DFT results

When InN (F-43m) is measured, the highest zone-centre phonon is 457 cm⁻¹ (film, Raman scattering). wurtzite indium mononitride in P6<sub>3</sub>mc, #186 was studied in PBE+D3 (remark: without LO-TO splitting), where its maximum zone-center phonon frequency (no LO-TO splitting) equals 552 cm⁻¹. Be2RuPt in P4/mmm (at 8 GPa) was studied in CHGNet 0.3.0 (machine-learned potential) (remark: without LO-TO splitting), where its maximum zone-center phonon frequency (no LO-TO splitting) equals 409 cm⁻¹. Within DFT (PBE), L10 FePt in P4/mmm (-0.8% biaxial strain in the (001) plane) (remark: without LO-TO splitting) is found to have a maximum zone-center phonon frequency (no LO-TO splitting) of 228 cm⁻¹. rock-salt titanium(III) nitride (+1.5% [110] uniaxial strain) was studied in DFT-LDA (remark: without LO-TO splitting), where its maximum zone-center phonon frequency (no LO-TO splitting) equals 558 cm⁻¹. orthorhombic TiWAs<sub>2</sub> in Imm2, #44 (+1% equibiaxial strain in (010), other strain components zero) was studied in PET-OMat-S (machine-learned potential) (remark: without LO-TO splitting), where its maximum zone-center phonon frequency (no LO-TO splitting) equals 308 cm⁻¹. cubic BaMoO<sub>3</sub> was studied in DFT (PBE) (remark: without LO-TO splitting), where its maximum zone-center phonon frequency (no LO-TO splitting) equals 512 cm⁻¹. Within DFT (PBE), SnGeSeTe in R3m (+1% uniaxial strain along [0001]) (remark: without LO-TO splitting) is found to have a maximum zone-center phonon frequency (no LO-TO splitting) of 167 cm⁻¹. Ge5HfN8 in Pm was studied in PET-MAD-S 1.6 (machine-learned potential) (remark: without LO-TO splitting), where its maximum zone-center phonon frequency (no LO-TO splitting) equals 956 cm⁻¹. tetragonal ordered PbGeSeTe<sub>0.5</sub>S<sub>0.5</sub> in P4/mmm, #123 was studied in PET-MAD-S 1.6 (machine-learned potential) (remark: without LO-TO splitting), where its maximum zone-center phonon frequency (no LO-TO splitting) equals 174 cm⁻¹. In experiments on unstrained AlSb (F-43m), the highest zone-centre phonon is 319 cm⁻¹ (infrared reststrahlen reflectivity). Within SevenNet-0 (machine-learned potential), orthorhombic aluminium antimonide in Pmmn, #59 ((100) plane strained biaxially by +0.8%) (remark: doubtful; without LO-TO splitting) is found to have a maximum zone-center phonon frequency (no LO-TO splitting) of 155 cm⁻¹. Within SevenNet-0 (machine-learned potential), monoclinic HfSi<sub>5</sub>N<sub>8</sub> in Pm, #6 (remark: without LO-TO splitting) is found to have a maximum zone-center phonon frequency (no LO-TO splitting) of 1062 cm⁻¹. hexagonal KYMn<sub>2</sub>O<sub>6</sub> in P-6m2, #187 was studied in SevenNet-l3i5 (machine-learned potential) (remark: without LO-TO splitting), where its maximum zone-center phonon frequency (no LO-TO splitting) equals 665 cm⁻¹.